First-principles data

Cd2Ge2PAs3 (space group C2) / r2SCAN / heat of formation -0.16 eV per atom
rhombohedral Ba$_2$LaTaO$_6$ (barium lanthanum tantalum oxide) (space group R$\bar{3}$, rhombohedral), -2% biaxial strain in the (0001) plane / HSEsol / calculated bandgap 5.09 eV
cubic Fe$_3$O$_4$, -1.5% uniaxial strain along [001] / r2SCAN+rVV10 / net spin moment 2.00 μB/atom [observed: unstrained Fe3O4 (Fd-3m): saturation moment per atom = 0.586 μB (approximate)]
γ′-Ni3Al (space group Pm-3m) / MACE-MPA-0 (machine-learned potential) (remark: without LO-TO splitting) / maximum zone-center phonon frequency (no LO-TO splitting) 302 cm⁻¹
tetragonal LaRu$_2$Si$_2$N (space group I4/mmm, tetragonal), -1.5% uniaxial strain along [110] / r2SCAN / a 4.076 Å / lattice constant c 11.51 Å / density ρ 7.144 g/cc / mean nearest-neighbour distance 2.124 Å / shortest Si–X distance (X in the first shell) 1.738 Å / d$_{max}$ from Si to its first coordination shell 1.738 Å
trigonal Sn$_4$S$_5$Te$_3$ (space group P3m1, trigonal) / r2SCAN+D3(BJ) (remark: without LO-TO splitting) / maximum zone-center phonon frequency (no LO-TO splitting) 325 cm⁻¹
hexagonal CaAuAs (calcium gold arsenide) (space group P$\bar{6}$m2, hexagonal), +4.5% uniaxial strain along [1-100] / optPBE-vdW / DOS near E$_F$ (about ±0.2 eV) 0.248 states/eV per atom / mean carrier speed at the Fermi energy 4.005 10⁵ m/s / strain-induced change in total energy 8.599 meV/atom / uniaxial tensile stress (negative in compression) 2.492 GPa
BaLa2TiO6 (space group C2/m) / mTASK / calculated E$_g$^dir 4.327 eV
monoclinic Mg$_3$ZnO$_4$ (magnesium zinc oxide) (space group C2/m, monoclinic), at 6 GPa / PBEsol / cell volume per atom 9.1 Å^3/atom
trigonal WTaS$_3$Se (space group P3m1, trigonal) / r2SCAN-L (remark: doubtful: it includes the strain energy of another functional's geometry) / heat of formation -0.80 eV per atom
tetragonal PtS (platinum sulfide) (space group P4$_2$/m, tetragonal), -1.5% uniaxial strain along [110] / TPSSh / calculated E$_g$^dir 1.031 eV [observed: unstrained PtS (P42/mmc): optical gap = 0.8 eV (300 K, direct)]
tetragonal CsCdP (cesium cadmium phosphide) (space group P4/nmm, tetragonal) / TM / electron effective mass 0.30 m_0
tetragonal Ti$_4$Fe intermetallic (space group I4/m, tetragonal), at 3 GPa / r2SCAN / lowest Γ-point phonon frequency excluding acoustic modes (imaginary reported as negative) 87.02 cm⁻¹
hexagonal Al$_4$SiC$_4$, +0.75% biaxial strain in the (0001) plane / HSE06 / lowest Γ-point phonon frequency excluding acoustic modes (imaginary reported as negative) 84.70 cm⁻¹
monoclinic AcCuF$_6$ (actinium copper fluoride) (space group C2/m, monoclinic), at 2.5 GPa / SevenNet-0 (machine-learned potential) / cell volume per atom 12.6 Å^3/atom
tetragonal AgCu$_2$Al intermetallic (space group P4/mmm, tetragonal) / LDA (remark: doubtful: it relaxed to a cell whose proportions differ from the given one's by over 8%) / cell volume per atom 13.0 Å^3/atom
tetragonal La$_2$AsSe (space group P4/mmm, tetragonal) / r2SCAN+D3(BJ) / cell volume per atom 28.6 Å^3/atom
tetragonal Ir$_2$InGa intermetallic (space group P4/mmm, tetragonal) / mBEEF / heat of formation -0.26 eV per atom
orthorhombic AlGa$_3$C$_2$O$_2$ (space group Fmm2, orthorhombic) / r2SCAN / cell volume per atom 11.9 Å^3/atom
rhombohedral NaGeAs (space group R3m, rhombohedral) / r2SCAN / hole conductivity effective mass (directional harmonic mean) 0.360 m_0
tetragonal Ru$_6$ZnSi (ruthenium zinc silicide) (space group P4/mmm, tetragonal) / HSE06 / cell volume per atom 13.1 Å^3/atom
orthorhombic Ba$_2$Ni$_2$SnSbGe$_4$ (space group Amm2, orthorhombic) / HSE06 / heat of formation -0.46 eV per atom
tetragonal YAgSe$_2$ (yttrium silver selenide) (space group P$\bar{4}$2$_1$m, tetragonal) / PBEsol / hole conductivity effective mass (directional harmonic mean) 0.495 m_0 / arithmetic mean of the Voigt and Reuss shear moduli 28.51 GPa / VRH-averaged elastic modulus E 73.47 GPa / C$_{11}$ 92.42 GPa / C$_{12}$ 43.04 GPa
InGa5AlSb7 (space group R3m) / PBEsol / cell volume per atom 29.5 Å^3/atom
trigonal Mo$_2$N (molybdenum nitride) (space group P$\bar{3}$1m, trigonal) / r2SCAN / cell volume per atom 12.2 Å^3/atom [observed: Mo2N (I41/amd): volume = 11.76 Å³/atom (diffraction)]
hexagonal Ti$_4$AuC$_2$Sb (space group P$\bar{6}$m2, hexagonal) / r2SCAN / DOS near E$_F$ (about ±0.2 eV) 0.585 states/eV per atom
Ba2RuRhGe2 (space group P-4m2), +1% uniaxial strain along [100] / HSE06 / lowest Γ-point phonon frequency excluding acoustic modes (imaginary reported as negative) 63.81 cm⁻¹
rhombohedral MgInAlO$_4$ (magnesium indium aluminum oxide) (space group R3m, rhombohedral) / PBEsol on HSE06 bands + SOC / directionally averaged electron mobility at 300 K 216.9 cm²/(V s) / electron mobility (⊥ c, 300 K) 244.7 cm²/(V s) / electron mobility along the c axis at 300 K 161.4 cm²/(V s)
tetragonal Sc$_2$AuAg$_3$ intermetallic (space group P4mm, tetragonal) / r2SCAN+rVV10 / cell volume per atom 18.2 Å^3/atom
tetragonal La$_2$Cr$_2$O$_3$Te$_2$ (space group I4/mmm, tetragonal) / HSE06 (remark: not the ground state; doubtful) / calculated bandgap 0.86 eV
trigonal CsRb$_2$I$_3$ (cesium rubidium iodide) (space group P$\bar{3}$m1, trigonal) / PBEsol (remark: without LO-TO splitting) / maximum zone-center phonon frequency (no LO-TO splitting) 88 cm⁻¹
trigonal Cd$_4$Zn$_2$Se$_5$Te (space group P3m1, trigonal), at 1.5 GPa / PET-OMat-S (machine-learned potential) / lowest Γ-point phonon frequency excluding acoustic modes (imaginary reported as negative) 21.04 cm⁻¹